Simulation summary

monoclinic YCuO2 (space group P21/m) was studied in r2SCAN+U, where its elastic shear modulus equals 32 GPa and its E-modulus equals 88 GPa.

ScBr2 (space group P-3m1) was studied in r2SCAN+D4, where its elastic shear modulus equals 12 GPa and its E-modulus equals 30 GPa.

La8Bi7IO32 (space group P1) was studied in r2SCAN meta-GGA, where its formation enthalpy equals -2.10 eV per atom.

rhombohedral WSi2P4 (space group R3m) was studied in r2SCAN meta-GGA, where its average volume per atom equals 19.1 Å3/atom.

Within RPBE, the monoclinic P4O6S (100) surface (space group P21/c) is found to have a RPBE ΔE_ads(*H) of 0.90 eV.

ReNiSiP (space group Pmn21) was studied in r2SCAN meta-GGA, where its density equals 9.68 g/cm^3 and its cohesive energy E_c equals 5.52 eV per atom.

the tetragonal CsSn2Br5 (213) surface (space group I4/mcm) was studied in r2SCAN+rVV10, where its surface energy γ equals 0.24 J/m2.

LuOs2SiC (space group Cmcm) was studied in r2SCAN meta-GGA, where its density equals 13.35 g/cm^3, its energy above the convex hull of competing phases equals -8 meV/atom, its cohesive energy E_c equals 7.11 eV per atom and its density of states at the Fermi level equals 0.39 per eV per atom.

Within r2SCAN+rVV10, orthorhombic Mg2GeO4 (space group Pnma) is found to have an average volume per atom of 10.8 Å3/atom. In the lab, Mg2GeO4 (Fd-3m) shows a volume of 10.01 Å³/atom (diffraction).

Within r2SCAN+rVV10, cubic CuBTe (space group Fm-3) is found to have a density of 5.03 g/cm^3, an energy above the convex hull of competing phases of 249 meV/atom, a cohesive energy E_c of 4.11 eV per atom and a density of states at the Fermi level of 0.37 per eV per atom.

monoclinic Sc5GeS5 (space group C2/m) was studied in r2SCAN meta-GGA, where its density equals 3.48 g/cm^3, its energy above the convex hull of competing phases equals 6 meV/atom, its cohesive energy E_c equals 5.50 eV per atom and its density of states at the Fermi level equals 0.21 per eV per atom.

Within r2SCAN meta-GGA, FeRhAl2 (space group I4/mmm) is found to have a formation enthalpy of -0.68 eV per atom.